{"formula": "MgMnTeO6", "sg": "P312, #149", "xc": "r²SCAN", "remark": "not the ground state", "maximum site-projected spin moment [μB]": 2.611}
{"formula": "double perovskite Cs2NaScBr6", "sg": "Fm-3m", "xc": "PBEsol", "remark": "without LO-TO splitting", "ω_max(Γ) [1/cm]": 243}
{"formula": "CaAg4P2", "sg": "Cmmm, #65", "case": "biaxially strained by +1.6% in the (001) plane", "xc": "PET-MAD-S 1.6 (machine-learned potential)", "lowest optical-branch frequency at the BZ center (negative for an imaginary mode) [1/cm]": 59.94}
{"formula": "Ba2PtSe", "sg": "P4/mmm, #123", "xc": "r²SCAN", "computed minimum direct band gap [eV]": 1.614}
{"formula": "HfTaNbAu", "sg": "F-43m, #216", "xc": "rSCAN", "volume per atom [Å³ per atom]": 18.3}
{"formula": "ZnNi2AuN", "sg": "P4/mmm", "xc": "HSE06", "remark": "without LO-TO splitting", "ω_max(Γ) [1/cm]": 602}
{"formula": "Cu2SiO4", "sg": "I-42d, #122", "case": "biaxially strained by +1.6% in the (001) plane", "xc": "WC", "magnetic moment [Bohr magnetons per atom]": 0.01}
{"formula": "Ag2PbO2", "sg": "C2/c, #15", "case": "biaxially strained by -1.2% in the (010) plane", "xc": "PBEsol", "volume per atom [Å³ per atom]": 16.9, "experimental value": "unstrained Ag2PbO2 (C2/c): volume = 17.30 Å³/atom (diffraction)"}